Computed values

We ran r2SCANh on RuCd3Hg8Te12 (P1, triclinic) and found that its total magnetic moment per atom is 0.06 μB/atom.

When Zr3BeP2 (Pnma) is calculated with r2SCAN+rVV10, the G is 102 GPa and the Young's modulus (Y) is 252 GPa.

When Cu5Si2 (31-1) (C2/m, monoclinic) is calculated with r2SCAN, the work function is 4.88 eV.

When CdAg2SiTe2S2 (C2, monoclinic) is calculated with HSE06, the calculated lowest direct bandgap is 1.69 eV.

When RhRu3 (0001) (P6_3/mmc, hexagonal) is calculated with RPBE, the RPBE adsorption energy of CO is -1.676 eV.

We ran r2SCAN on AlFe3Si2 (P6/mmm, hexagonal) and found that its volume is 13.5 Å³ per atom.

When In6Se7 (P21/m) is calculated with HSE06, the calculated lowest direct bandgap is 0.31 eV. In the lab, it shows a smallest direct gap of 0.77 eV (300 K, microthermoreflectance).

We ran HSE06 on Zn27O26Se (F-43m, cubic) and found that its volume is 12.2 Å³ per atom.

We ran G₀W₀@r2SCAN (with r2SCAN's spin-orbit coupling added) on K2AsH (Cmcm, orthorhombic) and found that its calculated direct QP gap (G₀W₀+SOC) is 2.65 eV and its calculated Eg,dir − Eg (G0W0+SOC) is 0.00 eV.

We ran r2SCAN+rVV10 on ordered ZnTe0.5S0.5 (Cm, monoclinic) and found that its G is 30 GPa and its Young's modulus (Y) is 77 GPa.

We ran HSE06 on LaZrSbO6 (P312) and found that its calculated VBM–CBM gap is 5.06 eV.

When ordered Mg0.25Hg0.5Zn0.25Te (I-4, tetragonal) is calculated with r2SCAN+rVV10, the E_form is -0.46 eV atom⁻¹.